Calculated properties

Task: estimate the HISS result for americium disulfide (AmS₂) [P2₁/m] (remark: not the ground state).
Answer: net magnetic moment μ 0.0 μB per atom

Task: estimate the PBEsol result for Co₆ZrSi₄ [P-6m2].
Answer: volume 12 Å³ per atom

Q: What does MACE-MPA-0 (machine-learned potential) give for Sr4InSi3 [Pmm2]?
A: The GH is 24.57 GPa, the Young's modulus E in the Hill approximation is 61.34 GPa, the Poisson's ratio νH in the Hill approximation is 0.248, the longitudinal sound velocity vl (polycrystalline) is 4.376 km/s, the isotropic aggregate VS is 2.532 km/s and the θD from elastic constants is 270.0 K.

Q: What does HSE06 give for HfNbGaC [P-6m2]?
A: The ΔHf is -0.8 eV per atom.

Q: What does r2SCAN give for Ca2SrCuO4 [Cmmm] (on the lattice of Ca2CdCuO4)?
A: The density of states N(E) averaged over approximately EF ± 0.2 eV is 0.145 states/eV per atom.

Q: What does r2SCAN give for Nb₂MoAl₇Co [Cm]?
A: The volume is 15 Å³ per atom.

Q: What does PBEsol give for CeAuOS [Cmme]?
A: The calculated energy gap is 0.0 eV.

Q: What does PET-OMat-S (machine-learned potential) give for MgCoCl₃I [P1]?
A: The bulk modulus B0 is 5 GPa.

Task: estimate the DD-r2SCANH result for YWN₃ [C2/c] (at 2.5 GPa).
Answer: calculated energy gap 3.7 eV

Task: estimate the HSE06 result for AgNaIn2Te4 [I-42m].
Answer: calculated energy gap 1.0 eV

Q: What does r2SCAN give for lithium thioantimonate (Li₃SbS₄) [I4/mmm] (at 4.5 GPa)?
A: The volume is 16 Å³ per atom.

Task: estimate the HSE06 result for Ba₂ScBiN₆ [P4/mmm] (+2.4% uniaxial strain along [110]).
Answer: density of states N(E) averaged over approximately EF ± 0.2 eV 0.785 states/eV per atom, E_strained − E_unstrained -2.351 meV/atom and stress along the uniaxial loading direction (positive for tension) -1.604 GPa

Task: estimate the PBEsol+DMFT result for Co₇Ge [Fm-3m].
Answer: largest paramagnetic-state d-shell local moment at long times 0.844 Bohr magnetons, largest unscreened (instantaneous) d-shell local moment 1.658 Bohr magnetons and quasi-particle mass in units of the bare band mass 2.134

Q: What does EAM (force field) give for PtCuAl [Imma] (at 5 GPa) (remark: doubtful: it relaxed to a cell whose proportions differ from the given one's by over 8%)?
A: The volume is 13 Å³ per atom.

Task: estimate the SevenNet-l3i5 (machine-learned potential) result for LaZrC₂ [R-3m].
Answer: volume 16 Å³ per atom

Task: estimate the r2SCAN-L result for HfZr2PdNi3Sb4 [Pm] (-1.6% biaxial strain in the (001) plane).
Answer: density of states N(E) averaged over approximately EF ± 0.4 eV 0.475 states/eV per atom

Task: estimate the PBEsol result for Gd₃Se₂F₄ [I4/mmm] (on the lattice of Gd3S2F4).
Answer: mean NN distance 2.498 Å and Se-site bond length averaged over the 9 nearest neighbours 2.985 Å

Q: What does PBEsol give for V₂Co₄PtGeSi₄ [I4mm] (at 5 GPa)?
A: The net magnetic moment μ is 0.0 μB per atom.

Task: estimate the MACE-MPA-0 (machine-learned potential) result for Hf₂PtNi₃Al₂ [P3m1].
Answer: lowest zone-centre optic mode frequency (negative when imaginary) 81.53 cm⁻¹

Task: estimate the HSE06+D3(BJ) result for ZrW₂Se₈ [P-3m1].
Answer: calculated minimum direct band gap 0.828 eV

Q: What does r2SCAN give for Sn3CGe2 [Imm2] (at 6 GPa)?
A: The volume is 22 Å³ per atom.

Q: What does PBE+U give for Cs₂Ag₃FeO₄ [Ibam]?
A: The largest on-site spin moment is 4.140 Bohr magnetons.

Q: What does r2SCAN give for ilmenite lithium niobate?
A: The volume is 11 Å³ per atom.
When it is measured, the volume is 11.26 Å³/atom (diffraction).

Task: estimate the HSE06 result for Fr₂AgBr₆ [Fm-3m] (remark: doubtful: it includes the strain energy of another functional's geometry).
Answer: ΔHf -0.9 eV per atom

Q: What does TASK give for MgZrIrCo [P4₂/mmc]?
A: The density of states N(E) averaged over approximately EF ± 0.4 eV is 0.327 states/eV per atom.

Q: What does r2SCAN give for tetragonal Mo5Si3 [I4/mcm] (at 2 GPa)?
A: The calculated energy gap is 0.0 eV.
In the lab, Mo5Si3 (I4/mcm) at ambient pressure shows a band gap of 0 eV (metallic, no gap).

Q: What does LDA give for BaSr₂Sc₂O₆ [I4/mmm]?
A: The mh* (harmonic average over directions) is 1.330 m₀.

Task: estimate the PBEsol result for InAl₃Sb₃As [P3m1] (-1% biaxial strain in the (11-20) plane).
Answer: volume 29 Å³ per atom

Task: estimate the r2SCAN result for In₄AlP₃Bi₂ [I-4m2].
Answer: bulk modulus B0 54 GPa

Task: estimate the r2SCAN result for PdCu₃Au [Cm] (at 12 GPa).
Answer: a-axis lattice constant 8.073 Å, b lattice parameter 3.756 Å, c 5.701 Å, density 12.93 g/cm³, mean NN distance 2.541 Å and d_min(Au–first shell) 2.556 Å

Q: What does r2SCAN give for Sr₂SnMg₂Se₅ [I4mm]?
A: The volume is 27 Å³ per atom.

Task: estimate the HSE06 result for Ba₂WAgO₆ [C2/m] (remark: doubtful: it includes the strain energy of another functional's geometry).
Answer: ΔHf -2.1 eV per atom